Calculated properties

## HfNbO₄ (P4̄m2), under 6 GPa
PBE results
mean atomic volume: 11 Å³ per atom

## TiSiC₂ (P6₃mc)
MACE-MPA-0 (machine-learned potential) results
mean atomic volume: 12 Å³ per atom

## PbGe (P3̄m1)
PET-MAD-S 1.6 (machine-learned potential) results
mean atomic volume: 29 Å³ per atom

## TiSi₃O₈ (R3m)
rigid-ion Morse (force field) results
mean atomic volume: 18 Å³ per atom

## In₂GaAsSb₂ (C2/m), C2 ordering, 50% unlike pairs
PET-MAD-S 1.6 (machine-learned potential) results
mean atomic volume: 25 Å³ per atom

## AuTlSe₂ (I4̄m2)
r2SCAN results
mean atomic volume: 26 Å³ per atom

## kesterite-type Cu₂ZnSnS₄, +1.5% [001] uniaxial strain
PBE results
mean atomic volume: 21 Å³ per atom
expt.: unstrained Cu2ZnSnS4 (I-4): volume 20.02 Å³/atom (293 K, diffraction)

## zincblende Sn₀.₅Ge₀.₅
PBE results
mean atomic volume: 30 Å³ per atom

## TiSiO₄ (Cmmm)
PBEsol results
mean atomic volume: 9 Å³ per atom

## Mn₂Fe₃Pt₄Ni₃ (Amm2)
MACE-MPA-0 (machine-learned potential) results
mean atomic volume: 13 Å³ per atom

## Ge₂N₂O (Cmc2₁), +3% [010] uniaxial strain
PET-OMat-S (machine-learned potential) results
mean atomic volume: 15 Å³ per atom
expt.: unstrained Ge2N2O (Cmc21): volume 13.68 Å³/atom (diffraction)

## CuAsO₂ (P3m1), under 4 GPa
PBE results
mean atomic volume: 13 Å³ per atom